First-principles data

Compound  Space group  Case  Theory  Remark  Result  observed
AgSeS8  C2, #5  -  PBE  -  ΔEf 0.0 eV per atom  -
LuHfNbO6  Pc, #7  -  r²SCAN  -  ΔEf -3.5 eV per atom  -
LaClF2  Cmcm, #63  -  r²SCAN  -  cell volume per atom 19 Å^3/atom  -
La3Pd4Zn4  Immm  -  PBE  -  compression modulus 79 GPa  -
ScTi2Al7  Cmmm, #65  -  r²SCAN  -  ΔEf -0.5 eV per atom  -
Rb2CuInCl6  Cmc21, #36  no spin  r²SCAN+rVV10  -  calculated density 3.64 g cm⁻³; cohesive energy per atom 3.29 eV per atom  -
HoPdSi  Pnma, #62  -  PBE  4f moments left out  magnetic moment per atom 0.0 μ_B/atom  -
Na2MnF5  P-1, #2  -  r²SCAN+U+rVV10  -  calculated E_gap 1.7 eV  -
BaMgAu  Pnma, #62  -  PBE  -  ΔEf -0.6 eV per atom  -
Rb2PdF5  P4/mmm, #123  -  HSE06  -  ΔEf -2.2 eV per atom  -
stannite Cu2CdSnS4  I-42m, #121  -  HSE06  -  calculated smallest valence-to-conduction band separation at the same k-point 1.07 eV  band gap 1.38 eV (tetragonal)
orthorhombic perovskite SrRuO3  -  -  r²SCAN  -  calculated E_gap 0.0 eV  band gap 0 eV (a metal, no gap)